PbSn4Te5 in #139
functional: HSE06
theoretical electronic band gap: 0.41 eV

InIrSr in #62
functional: PBEsol
V/N: 23.1 A^3/atom

LiAg2SbSe4 in P-42m
functional: r2SCAN
remark: without LO-TO splitting
highest optical phonon frequency at Γ: 354 cm^-1

Zn2Cd2Se3Te in #5
functional: vdW-DF-cx
remark: doubtful: it includes the strain energy of another functional's geometry
ΔEf: -0.50 eV per atom

Pb5SSe2Te2 in R-3m, R-3m order with 43% unlike pairs
functional: MACE-MPA-0 (machine-learned potential)
compression modulus: 42 GPa

Ag3P11 in #8, at p = 1.5 GPa
functional: HSE06
lattice parameter a: 12.93 Å
unit-cell parameter b: 7.534 Å
c-axis lattice parameter: 6.590 Å
density ρ: 3.922 g/cm^3
mean distance to the closest neighbouring atom: 2.239 Å
minimum first-shell coordination distance d_min of Ag: 2.470 Å
observed: Ag3P11 (monoclinic, Cm) at ambient pressure: density = 3.88 g/cm³ (X-ray density, X-ray diffraction)

IrMn5 in #38
functional: r²SCAN-L
mean density of states in a window of roughly ±0.2 eV centred on EF: 1.191 states/eV per atom

FeCN2 in P-6m2
functional: SevenNet-l3i5 (machine-learned potential)
V/N: 10.5 A^3/atom
observed: FeCN2 (P63/mmc): volume = 10.87 Å³/atom (293 K, diffraction)

Zn7Pd in #225
functional: WC
mean density of states in a window of roughly ±0.2 eV centred on EF: 0.249 states/eV per atom

imiterite (Ag2HgS2) in P21/c
functional: PET-OMAD-S (machine-learned potential)
compression modulus: 65 GPa

ordered Sn0.25Ge0.125Si0.625 in #38
functional: PBEsol
GH: 45.09 GPa
aggregate Young's modulus Y (VRH): 112.1 GPa
νH: 0.243
empirically estimated Vickers hardness: 6.808 GPa
aggregate compressional wave velocity VP: 5.790 km s⁻¹

VNi2PO7 in #8, parallel spins
functional: PBEsol+U
largest local spin magnetic moment μ_spin: 1.667 Bohr magnetons

Tl2AsBi in #122
functional: BEEF-vdW
remark: doubtful: it includes the strain energy of another functional's geometry
ΔEf: 0.24 eV per atom

Y2Ni4AlSi3 in P-4m2
functional: LDA
remark: doubtful: it includes the strain energy of another functional's geometry
ΔEf: -0.89 eV per atom

Zn3SbI3 in #6
functional: PBEsol
theoretical electronic band gap: 0.94 eV

Al2Ba3Ge2 in #71
functional: HISS
V/N: 31.9 A^3/atom

WNb3Ta4 in #123, [100] axis strained uniaxially by -1.6%
functional: PBEsol
V/N: 17.2 A^3/atom

SnBi5S5 in #12
functional: WC
theoretical electronic band gap: 0.00 eV

Co4Ru2WMo in #38
functional: MACE-MPA-0 (machine-learned potential)
remark: without LO-TO splitting
highest optical phonon frequency at Γ: 233 cm^-1

ZrCo2Sb2 in P-3m1, at 6 GPa
functional: AM05
V/N: 17.0 A^3/atom

BiSbTe in #129
functional: HSE06
remark: doubtful: it includes the strain energy of another functional's geometry
ΔEf: 0.05 eV per atom

Zn2Cr4CAs in #164
functional: PBEsol
ΔEf: 0.12 eV per atom

In3B5N5As3 in #156
functional: SevenNet-l3i5 (machine-learned potential)
remark: doubtful: it includes the strain energy of another functional's geometry
ΔEf: 0.41 eV per atom

Al2Ga3As5 in Imm2
functional: r²SCANh
theoretical smallest direct gap: 1.960 eV
observed: Al0.40Ga0.60As (alloy, F-43m): band gap = 1.92 eV (film, 296 K, band-edge photoluminescence peak energy, composition by AES)